Computed values

ordered LiIn0.5Al0.5 (space group #166) / r2SCAN / mean atomic volume: 17.7 Å³ per atom
Re3H (space group R-3c) / revTPSS / enthalpy of formation: 0.07 eV per atom
germanium(II) telluride (space group #62) / HSE06 / computed band gap E_g: 0.64 eV; vs observed: GeTe (amorphous): optical gap 0.7 eV (amorphous)
Zr5SnTe2(111) slab (space group #140) / r2SCAN+rVV10 / E_vac − E_F: 3.89 eV
MoBO3 (space group #63) / r2SCAN+U / computed band gap E_g: 3.49 eV
Ir4Bi3Sb2S3 (space group #146) / r2SCAN+rVV10 / compression modulus: 141 GPa
Si6BAs (space group #160) / r2SCAN / modulus of rigidity: 77 GPa / modulus of elasticity: 184 GPa
La2Be3B6O15 (space group #9) / r2SCAN, static, by perturbation theory / largest zero-frequency second-harmonic coefficient d for co-polarized fields: 3.62 pm/V / static powder d_eff: 1.91 pm/V
LuYCo4 (space group #164) / r2SCAN / mean atomic volume: 15.2 Å³ per atom
Al2TiO5 (space group Pnma) / r2SCAN / compression modulus: 152 GPa
samarium orthoniobate (space group #15) / HSE06 (remark: 4f levels left out) / computed band gap E_g: 5.25 eV; vs observed: band gap 4.95 eV (monoclinic fergusonite, powder, UV-vis diffuse reflectance)
Au2Zn3 (space group #43) / r2SCAN+rVV10 / largest principal plasma frequency: 6.56 eV
GePH (space group #160) / HSE06+D3 / computed direct gap E_g^dir: 2.97 eV / crystal density: 3.33 g/cm^3 / energy above the convex hull of competing phases: 113 meV atom⁻¹
Sr2Ti2O5 (space group #131), wavelength: 633, thickness: 10 / r2SCAN / a*: 3 / b* color value (+ yellow, − blue): -12 / C* (CIE L*C*h): 12 / solar absorptance of a flat surface: 68 % / visible light transmittance of a film 10 nm thick: 94 % / width of the energy window where the principal components of Re ε differ in sign: 0.51 eV
M-yttrium orthoniobate / r2SCAN / lattice thermal conductivity κ_a at 300 K from r2SCAN BTE calculations: 5.50 W/(m K) / lattice thermal conductivity along the b axis at 300 K (BTE, r2SCAN): 3.98 W/(m K) / c-axis κ_lat at 300 K from first-principles Boltzmann transport (r²SCAN): 5.50 W/(m K) / κ-weighted median phonon MFP (r2SCAN, BTE, 300 K): 14.6 nm / isotropic average of the lattice thermal conductivity tensor at 300 K without isotopic disorder (phonon Boltzmann equation, r2SCAN meta-GGA): 4.99 W/(m K) / 4-phonon to total scattering rate ratio for heat-carrying modes (phonon BTE, r2SCAN, 300 K): 8.7 %
WRe2C (space group #194) / r2SCAN / mean atomic volume: 12.8 Å³ per atom
Ge3Te2Se (space group Cmc21) / r2SCAN+rVV10 / mean atomic volume: 27.9 Å³ per atom
CuAuAl2Te4 (space group #121) / HSE06 / computed band gap E_g: 1.27 eV
TiNb3 (space group #10) / r2SCAN / computed band gap E_g: 0.00 eV
Cs4GeSe4 (space group #218) / r2SCAN+rVV10 / magnetic moment per atom: 0.00 μB per atom
ScMgAl2(101) slab (space group #139) / r2SCAN+rVV10 / surface formation energy: 1.31 J m⁻²
Sc4ZnAl3 (space group R-3m) / r2SCAN / 300 K resistivity of 8-nm-wide square nanowires from r2SCAN, corrected for spin-orbit interaction where applicable: 39.3 uOhm cm / Drude momentum relaxation time of electrons at 300 K in r2SCAN, with any spin-orbit coupling correction included: 22.6 fs / r2SCAN Ziman electron-phonon resistivity at 77 K, SOC-corrected where applicable: 2.28 uOhm cm / r²SCAN intraband plasma frequency with spin-orbit coupling correction, if any: 3.49 eV / temperature coefficient of resistivity (TCR) due to electron-phonon scattering at 300 K: 0.379 % per K / resistivity along the most resistive direction divided by that along the least resistive (r²SCAN, any spin-orbit correction included): 1.06
VReB2 (space group #38), spin-orbit: if heavy / Eliashberg theory (on r2SCAN's linear response, with PBEsol's spin-orbit correction) / superconducting transition temperature from isotropic Eliashberg theory: 4.0 K / r2SCAN superconducting critical temperature from the anisotropic Eliashberg equations with any spin–orbit coupling (SOC) correction applied: 4.7 K / electron-phonon coupling strength: 0.59 / logarithmic moment ω_log of the Eliashberg spectral function at the r2SCAN level, after any spin-orbit correction: 26.4 meV / Sommerfeld coefficient γ (r2SCAN, SOC-corrected where applicable): 7.36 mJ/(mol K²) / r2SCAN London penetration depth λ_L in the clean limit, including any SOC correction: 42 nm
chalcopyrite cadmium germanium diphosphide (space group #122) / r2SCAN / crystal density: 4.57 g/cm^3 / energy above the convex hull of competing phases: -18 meV atom⁻¹ / E_coh per atom: 3.10 eV per atom; vs observed: density 4.62 g/cm³ (chalcopyrite, from lattice constants)
Cs12Cd13Te22 (space group #3) / r2SCAN+rVV10 / mean atomic volume: 39.7 Å³ per atom
Zr2NTe2 (space group #164) / r2SCAN / mean atomic volume: 22.2 Å³ per atom
ordered K0.5Na0.5SbO3 (space group #148) / HSE06 / computed band gap E_g: 4.67 eV
Ag3PSe4 (space group P21212) / HSE06 / computed direct gap E_g^dir: 1.39 eV
CuMgTiO4 (space group Imma) / derived from displacements and Berry phases for the dielectric response (r2SCAN+U) / lowest polar phonon frequency: 65 cm-1
Cu3BSe4 (space group I-42m) / HSE06 / largest site-resolved magnetic moment: 0.10 μB / volume magnetization μ_0M: 0.03 T
HfW6O12 (space group #148) / r2SCAN / magnetic moment per atom: 0.00 μB per atom
Ta3B2 (space group #127) / the Boltzmann equation for a metal (on r2SCAN's electron-phonon coupling, with PBEsol's spin-orbit correction) / r2SCAN electron mean free path at 300 K, including any spin-orbit correction: 16.9 nm / phonon-limited electrical resistivity at 300 K: 9.81 uOhm cm / 300 K resistivity of 8-nm-wide square nanowires from r2SCAN, corrected for spin-orbit interaction where applicable: 20.5 uOhm cm / Drude momentum relaxation time of electrons at 300 K in r2SCAN, with any spin-orbit coupling correction included: 23.8 fs / resistivity along the most resistive direction divided by that along the least resistive (r²SCAN, any spin-orbit correction included): 1.77 / electrical resistivity due to phonon scattering at 300 K in the direction of highest conductivity (r²SCAN plus any spin-orbit coupling correction): 6.98 uOhm cm